1. gamma-Ag2WO4: HSE06, corrected for spin-orbit coupling E_form -1.2 eV/atom; vs experiment: Ag2WO4 (phase not stated): formation enthalpy -965.71 kJ/mol, or -1.4298 eV/atom
2. monoclinic Sb2O5 (space group C2/c, no. 15): rev-vdW-DF2 unit cell dimension a 12.801 Å, b lattice parameter 4.856 Å, c 5.486 Å, unit cell parameter beta 103.71 °; vs experiment: a = 12.65, b = 4.78, c = 5.42 Å (powder, X-ray diffraction, on the paper's own axes)
3. W (space group Im-3m): optB86b-vdW unit cell dimension a 3.166 Å; vs experiment: a = 3.165 Å (powder, X-ray diffraction standard value)
4. clathrate-I Ba4Au3Ge20: r2SCAN0 (remark: perhaps far from converged in the k-mesh) θ_Debye 242 K; vs experiment: Debye temperature 235 K (type-I clathrate, diffraction, single-crystal XRD ADPs)
5. MnSiO3 clinopyroxene: r2SCAN+D4 Mn spin moment 4.17 μB
6. half-Heusler ZrCoSb: GGA-PBEsol elastic modulus C33 294 GPa, elastic modulus C44 73.0 GPa, elastic modulus C66 73.0 GPa
7. cubic perovskite BaIrO3: SCAN unit cell dimension a 4.018 Å; vs experiment: a = 4.101 Å (diffraction)
8. Na3Sn2ClF6 (space group R-3c): AM05 V/N 18 Å3/atom